Calculated properties

The point defect Hg_Cd (site 2 of 2) in MgCdZnS3 (P3m1) (1 in 6) was studied in HSE06@PBE, where its computed widest gap near the Fermi level equals 2.393 eV and its computed gap between filled and empty levels equals 2.393 eV.

Zr2CN (P4/mmm) was studied in DFT-PBEsol, where its volume equals 12 Å³/atom.

1T-TiSSe was studied in PW91, where its density of states within about 0.2 eV of the Fermi level equals 0.227 states/eV per atom and its mean Fermi velocity equals 3.499 10⁵ m/s.

The point defect C_N (site 3 of 4) in ordered Sc0.5In0.5N (P2/m) (1 in 12) was studied in mBJ, where its net spin moment of the cell equals 1 μB and its largest spin moment on one atom equals 0.322 μB.

The neutral point defect V_Pt (5-fold site) in MoPt2Si3 (Pmc2_1) (24-atom cell) was studied in DFT-PBEsol, where its density of states within about 0.4 eV of the Fermi level equals 0.211 states/eV per atom.

A two-dimensional structure of Cd2HgCl6 (C2/m) (1 layer) was studied in PET-OMat-S+D3(BJ) (machine-learned potential), where its cleavage energy equals 0.2 J/m2.

Within PBE+D3(BJ), a neutral Se vacancy (next to 3 Ga) in YGaSe3 (P3m1) (35-atom cell, from the pure elements) is found to have a defect formation energy of 3.0 eV.

Within revPBE, L10 NiFe (P4/mmm) is found to have a net moment of 1.6 μB/atom. In the lab, Fe0.5Ni0.5 (alloy, Fm-3m) shows a saturation moment per atom of 1.65 μB (magnetisation).